At the r2SCAN level, W substituting for Zr in ZrNb3C4 (R-3m) (1 in 4) shows an electronic density of states near the Fermi level (within about 0.4 eV) of 0.343 states/eV per atom.
At the PBE level, the neutral titanium vacancy (site 1 of 2) in Ti₄Hf₂C₃N₃ (C2) (36-atom cell, from the pure elements) shows a formation enthalpy of 5.18 eV.
According to r2SCAN, the (11-20) surface of CsAsF6 (R-3) (11.1 Å film) has a valence band maximum below the vacuum level of 9.71 eV.
According to r²SCAN+D3(BJ), a two-dimensional structure of Sn₂S₃Se (C2/m) (2 layers) has a theoretical electronic band gap of 1.26 eV.
At the PBE level, Sc5InN6 (C2/m) shows an electron band mass of 0.34 m_0.
At the PET-OMat-S (machine-learned potential) level, tin substituting for gallium (site 2 of 2) in Al₂Ga₂InAs₅ (Imm2) (1 in 6) shows an energy of substitution of 0.82 eV.
At the PBEsol level, the (001) surface of NbH (I4/mmm) (5.9 Å film) shows an E_vac − E_F of 3.94 eV.
At the WC level, the (010) surface of SnGeSi₄ (Cm) (6.0 Å film, hydrogen-capped) shows a theoretical electronic band gap of 1.43 eV.
According to PBEsol, the (100) surface of ferroelectric orthorhombic ZrO₂ (8.0 Å film) has a valence band maximum below the vacuum level of 7.17 eV.
At the optB88-vdW level, a two-dimensional structure of SnSb₂Te₄ (R-3m) (1 layer) shows a theoretical electronic band gap of 0.66 eV.
According to RPBE+D4, a neutral O vacancy (next to 4 Zn) in MgZnO2 (P3m1) (32-atom cell) has a theoretical largest eigenvalue gap in the neighborhood of the Fermi level of 2.156 eV and a theoretical energy gap between occupied and unoccupied states of 2.156 eV. In the lab, MgZnO2 (alloy, P63mc) shows a band gap of 4.5 eV (film).
At the PBE level, the (010) surface of NbTi₅ (Cm) (8.5 Å film) shows an E_vac − E_F of 3.41 eV.
According to LDA, GePb₂SiC₃Sn (Pmm2) has a ΔE_f of 0.89 eV atom⁻¹.
According to PBE, P substituting for C (site 4 of 4) in ZrTa6C7 (C2/m) (1 in 21) has an energy of substitution of 1.42 eV.
At the PBE level, the (111) surface of cubic SrF2 (Fm-3m) (16.9 Å film) shows a theoretical lowest direct bandgap of 6.428 eV.
At the PW91 level, the (110) surface of AgInS2 (Pna21) (10.6 Å film) (remark: doubtful: it includes the strain energy of another functional's geometry) shows a surface formation energy of 0.43 J/m^2.
At the PBE level, the (111) surface of bcc Fe (Im-3m) (4.9 Å film) shows an electronic density of states near the Fermi level (within about 0.2 eV) of 1.115 states/eV per atom, a DOS spin polarization near E_F of -43.90 % and a maximum spin magnetic moment on a single atom of 2.812 μB.
According to r2SCAN, Al₄GaAs₃Sb₂ (R3m) has a hole effective mass m_h* harmonically averaged over directions of 0.204 m_0.
According to LDA, I substituting for Se in Cd2SeTe (P-4m2) (1 in 8) has a theoretical largest eigenvalue gap in the neighborhood of the Fermi level of 0.251 eV and a theoretical energy gap between occupied and unoccupied states of 0.000 eV.
At the rSCAN level, indium substituting for silicon in HfSiO₄ (F-43m) (1 in 4) shows a total magnetization of the cell of 1 μB and a maximum spin magnetic moment on a single atom of 0.095 μB.
At the LDA level, ZnMgCl₄ (Pc) shows a volume of 23.0 Å³ per atom.
At the r2SCAN level, Al₆Ga₄InScN₁₂ (P1) shows a ΔE_f of -1.20 eV atom⁻¹.
According to PBE, the (101) surface of SrNi2Ge2 (I4/mmm) (11.5 Å film) has a surface formation energy of 1.14 J/m^2.
According to LDA, TaHfSe₄ (P2/m) has an electronic density of states near the Fermi level (within about 0.2 eV) of 0.367 states/eV per atom.
According to PBE, a neutral arsenic-on-gallium antisite (site 2 of 5) in Al₃Ga₅As₈ (P3m1) (48-atom cell) has a theoretical energy gap between occupied and unoccupied states of 0.080 eV.
At the MACE-MPA-0 (machine-learned potential) level, the neutral zinc vacancy (site 1 of 3) in Zn₂MgO₃ (Pmm2) (24-atom cell, from the pure elements) shows a formation enthalpy of 4.91 eV.
According to HSE06@PBE, AgLiNa₆S₄ (P-1) has a theoretical largest eigenvalue gap in the neighborhood of the Fermi level of 3.446 eV and a theoretical energy gap between occupied and unoccupied states of 3.446 eV.
At the r2SCAN level, Te₄Se₅ (P1) (remark: doubtful: it includes the strain energy of another functional's geometry) shows a ΔE_f of -0.01 eV atom⁻¹.
At the GFN1-xTB (tight binding) level, wurtzite SiC shows a theoretical electronic band gap of 2.68 eV. In experiments on it, the band gap is 3.33 eV (2H, indirect).
At the LDA level, the neutral molybdenum vacancy (site 3 of 4) in Mo₄SSe₇ (Cm) (24-atom cell, from the pure elements) (remark: doubtful: it includes the strain energy of another functional's geometry) shows a formation enthalpy of 5.24 eV.
According to PBE, T′-CuNd₂O₄ has a magnetization M of 0.82 μ_B/atom.
At the vdW-DF-C09 level, the neutral sulfur vacancy (next to 3 W) in MoWS₄ (P-6m2) (24-atom cell, from the pure elements) (remark: doubtful: it includes the strain energy of another functional's geometry) shows a formation enthalpy of 3.72 eV.